## cubic ZrO2 (Fm-3m), at 6 GPa
DFT (PBE) results
remark: without LO-TO splitting
top zone-centre optical mode: 569 1/cm
experiment: ZrO2 (monoclinic, P21/c) at ambient pressure: highest zone-centre phonon 753 cm⁻¹ (powder, Raman spectroscopy)

## Cd4SSe2Te (Pm), +2% biaxial strain in the (001) plane, other dimensions held
Stillinger-Weber (force field) results
total energy per atom referenced to zero strain: 8.412 meV/atom
average in-plane normal stress (+ tensile, − compressive): 2.301 GPa

## Fe3Co2 (Fmmm), +2.25% biaxial strain in the (001) plane, other dimensions held
DFT (PBEsol) results
calculated band gap Eg: 0.0 eV

## CdSiAs2 (P3m1), at 2 GPa
PBE+D3 results
near-Fermi-level density of states (DOS, window half-width ≈ 0.2 eV): 0.388 states/eV per atom
mean magnitude of the group velocity on the Fermi surface: 3.840 10⁵ m/s

## Tl12NFBr8 (P4/m), +3% shear strain between [001] and [100]
DFT (PBE) results
average nearest-neighbor distance: 2.938 angstrom
minimum first-shell distance around Br: 3.251 angstrom
longest Br bond length in the first coordination shell: 3.541 angstrom

## Fe2O3 (R-3c), +1% uniaxial strain along [11-20]
DFT (PBE) results
near-Fermi-level density of states (DOS, window half-width ≈ 0.2 eV): 0.753 states/eV per atom
spin polarisation in the vicinity of the Fermi level: -97.64 %
max. atomic spin moment ms: 0.944 μ_B
total energy per atom referenced to zero strain: -0.390 meV/atom
uniaxial stress (tension positive): 0.712 GPa
experiment: unstrained Fe2O3 (α, corundum, R-3c): ordered moment 5 μB (for Fe, approximate, neutron diffraction)

## TiSiO4 (F-43m), at 4 GPa
WC results
me*: 3.38 m0

## Ga3AlAs3Bi (Pm)
DFT (PBEsol) results
Bi-site bond length averaged over the 4 nearest neighbours: 2.647 angstrom

## RuIr2Co (C2/m)
DFT (PBE) results
minimum first-shell distance around Ir: 2.645 angstrom
longest Ir bond length in the first coordination shell: 2.698 angstrom

## MoSnS4 (Cmmm), at 3 GPa
DFT (PBE) results
near-Fermi-level density of states (DOS, window half-width ≈ 0.2 eV): 0.556 states/eV per atom

## fcc Co, spins alternating (111) planes
PW91 results
V/N: 10 Å^3/atom
experiment: Co (Fm-3m): volume 11.17 Å³/atom (diffraction)

## Sr2CrPbO6 (Fm-3m)
DFT-LDA results
net spin moment: 0.2 μB per atom

## ZrWC (P3m1)
SCAN results
V/N: 14 Å^3/atom

## La2NCl3 (Ibam), +1% biaxial strain in the (001) plane
DFT (PBE) results
total energy per atom referenced to zero strain: 1.350 meV/atom
average in-plane normal stress (+ tensile, − compressive): 0.839 GPa

## LiBiO3 (R-3c), on the lattice of LiNbO3
mBJ results
calculated band gap Eg: 2.0 eV
experiment: unstrained LiBiO3 (Pccn): band gap 1.63 eV

## CdZnTe2 (P-4m2)
GW (G0W0 from PBEsol) results
calculated min. direct gap: 1.637 eV

## SnGeS2 (Pmc21)
HSE06@PBE results
calculated band gap Eg: 1.3 eV

## Cs2Mn4O9 (I-42d)
PBE+U results
calculated k-mesh bandgap (can be wider than the actual bandgap, values under 0.1 eV given as 0): 0.52 eV

## Ba2FeTaO6 (P4/mmm)
DFT (PBEsol) results
formation energy: -2.7 eV/atom

## Hg6SSe5 (P3m1)
Stillinger-Weber (force field) results
V/N: 28 Å^3/atom

## Cd2ZnS2Se (Imm2)
Stillinger-Weber (force field) results
V/N: 24 Å^3/atom

## ScAl3O6 (R3)
rigid-ion Morse (force field) results
V/N: 9 Å^3/atom

## TiO2 (Fd-3m)
DFT (PBEsol) results
total-energy difference E − E_P6222: -9.39 meV/atom

## Sr2TiRuO6 (P4/mmm), +1.5% biaxial strain in the (001) plane
DFT (PBE) results
strain perpendicular to the (001) plane: -0.790 %